First-principles data

With PET-OMat-S (machine-learned potential), we obtain for rhombohedral K4PtNi in R-3m, No. 166 an average volume per atom of 38.4 Å³/atom. With PBEsol+D3(BJ), we obtain for rhombohedral ordered InAl0.5Ga0.5O3 in R3, No. 146 an average volume per atom of 10.7 Å³/atom. Experiment gives HfO2 (P21/c) a volume of 11.53 Å³/atom (diffraction). Calculations on anatase hafnium oxide in I4_1/amd, No. 141 with PBE yield an average volume per atom of 13.9 Å³/atom. When W (Im-3m) is measured, the volume is 15.85 Å³/atom (298 K, diffraction). With LAK, we obtain for alpha-tungsten an average volume per atom of 16.2 Å³/atom. Experiment gives AlCu (C2/m) a volume of 14.03 Å³/atom (diffraction). With PBE, we obtain for hexagonal AlCu in P-6m2, No. 187 an average volume per atom of 13.7 Å³/atom. With PBEsol, we obtain for Sc3AlGa2N6 in C2/m an average volume per atom of 10.3 Å³/atom. With MACE-MPA-0 (machine-learned potential), we obtain for Ta3Al2SiC5 in P1 an average volume per atom of 11.4 Å³/atom. Calculations on AuAg3 in P63/mmc with EAM (force field) yield an average volume per atom of 16.9 Å³/atom. Calculations on tetragonal ordered Cs0.5Li0.5Br in P4/nmm, No. 129 with PET-MAD-S 1.6 (machine-learned potential) yield an average volume per atom of 33.3 Å³/atom. Calculations on Ba6N2BiAs in Fm-3m with PBEsol yield an average volume per atom of 31.7 Å³/atom. Calculations on orthorhombic ordered HgS0.125Se0.125Te0.75 in Pmm2, No. 25 with PBE yield an average volume per atom of 34.8 Å³/atom. Calculations on Bi2SSe2 in R-3m with r2SCAN+rVV10 yield an average volume per atom of 28.0 Å³/atom. With MACE-MPA-0 (machine-learned potential), we obtain for orthorhombic ordered Mg0.75Zn0.25O in Cmmm, No. 65 an average volume per atom of 9.8 Å³/atom. With PBEsol, we obtain for K5Cl3Br2 in R-3m an average volume per atom of 31.9 Å³/atom. Calculations on Y2TaNbO8 in C2 with SevenNet-0 (machine-learned potential) yield an average volume per atom of 12.7 Å³/atom. Calculations on orthorhombic W2MoGe2Si4 in Imm2, No. 44 with PET-OMAD-S (machine-learned potential) yield an average volume per atom of 13.8 Å³/atom.